Computed values

| formula | space group | experimental value | method | result |
|---|---|---|---|---|
| KTi2Se4 | #10 | - | HSE06 hybrid DFT | theoretical bandgap energy 0.44 eV |
| Pt2CuAu8 | #12 | - | r2SCAN meta-GGA | ω_p 6.30 eV; rms electron group velocity at E_F 8.99 ×10⁵ m/s; bulk resistivity × electron mean free path 11.7 ×10⁻¹⁶ Ω m²; minimum plasma frequency 6.06 eV; highest plasma frequency ω_p in any direction 6.65 eV; electrical resistivity times electron mean free path (ρ·λ) for transport along the best axis 10.8 ×10⁻¹⁶ Ω m² |
| monoclinic LiBO2 | - | optical gap = 7.56 eV (vacuum-UV transmission cutoff) | r2SCAN meta-GGA | theoretical bandgap energy 6.26 eV |
| YCrTeO6 | #163 | - | r2SCAN+U | site-averaged Cr spin moment (incl. induced contributions) 3 μB |